Calculated properties

trigonal Cs3Sn2PbBr9 in #164 / r2SCAN meta-GGA / E_form: -1.5 eV/atom
rhombohedral ordered Al1.5Ga0.5O3 in #146, neutral Ga on the Al site (site 2 of 3), 40-site supercell / r2SCAN+D3(BJ) / computed widest DOS gap near the Fermi level E_F: 5.556 eV / computed occupied-unoccupied gap: 5.556 eV; vs experiment: Al1.5Ga0.5O3 (alloy, R-3c): band gap 7.88 eV (film, XPS energy-loss onset)
monoclinic AlSe in #12, sheet, 2 layers thick / r2SCAN+D4 / effective mass of electrons: 0.37 m₀
tetragonal CaSn3SeS3 in #123 / MACE-MPA-0+D3(BJ) (machine-learned potential) / incompressibility: 58 GPa
triclinic ordered Hf0.5Zr0.5N in #2, substitutional Cl on the N site (next to 4 Hf and 2 Zr), 1/16 substitution / DFT (PBE) / cell length a: 3.266 angstrom / length of lattice vector b: 5.650 angstrom / unit-cell edge length c: 5.671 angstrom / average distance from the impurity site to the 6 nearest atoms: 2.547 angstrom / change in average atomic volume: 3.192 %
monoclinic ordered MoS1.5Se0.5 in #12, sheet, 3 layers thick / DFT-LDA (remark: doubtful) / IP: 5.2 eV
α-GeTe in R3m, (11-20) surface, 16.6 Å film / DFT (PBEsol) / mean nearest-neighbor separation: 2.791 angstrom / slab thickness d between the centres of the outermost atoms: 14.77 angstrom / minimum atomic pair distance r_min: 2.771 angstrom
monoclinic AlTaO4 in #12, neutral Al vacancy defect, 36-site supercell / r2SCAN meta-GGA / mean outward NN displacement Δr around the defect: 0.152 angstrom / maximum displacement of a host atom from its unrelaxed position: 0.437 angstrom